PET-MAD-S 1.6+D3(BJ) (machine-learned potential) run on ordered In0.2Ga0.8P0.8Sb0.2 (Imm2, orthorhombic), -2% biaxial strain in the (001) plane finished: mean atomic volume = 21.8 Å^3/atom
PBEsol run on HLiSn (P21/m, monoclinic) finished: bulk modulus B0 = 26 GPa
DD-RSH-CAM run on BaLa2Nb2O9 (I4/mmm, tetragonal) finished: computed band gap Eg = 3.66 eV
rVV10 run on CH3F (P21/c, monoclinic) finished: mean atomic volume = 8.8 Å^3/atom
SevenNet-0 (machine-learned potential) run on AuIn5La (P4/mmm, tetragonal) finished: heat of formation = -0.39 eV atom⁻¹
PBEsol run on Fe3HfSb2Ti (Cm, monoclinic), Cm order (remark: doubtful) finished: electron effective mass = 2.78 m_e
OFR2 run on Pd6Si (P4/mmm) finished: mean atomic volume = 14.8 Å^3/atom
r²SCAN+D3(BJ) run on N (P-1, triclinic), at 3 GPa finished: mean atomic volume = 14.6 Å^3/atom
PBEsol run on Co5Pd4 (I4/mmm, tetragonal), spins ferromagnetic finished: mean atomic volume = 12.5 Å^3/atom
HSE06+D3(BJ) run on BaBi2Nb2O9 (I4/mmm, tetragonal) finished: computed band gap Eg = 2.84 eV [experiment: band gap 3.2 eV (powder, UV-visible absorption)]
CHGNet 0.3.0 (machine-learned potential) run on Mg2Ni (Fm-3m) finished: bulk modulus B0 = 49 GPa
AM05 run on ZnFeO2 (Pmmm) (remark: doubtful: it includes the strain energy of another functional's geometry) finished: heat of formation = -1.06 eV atom⁻¹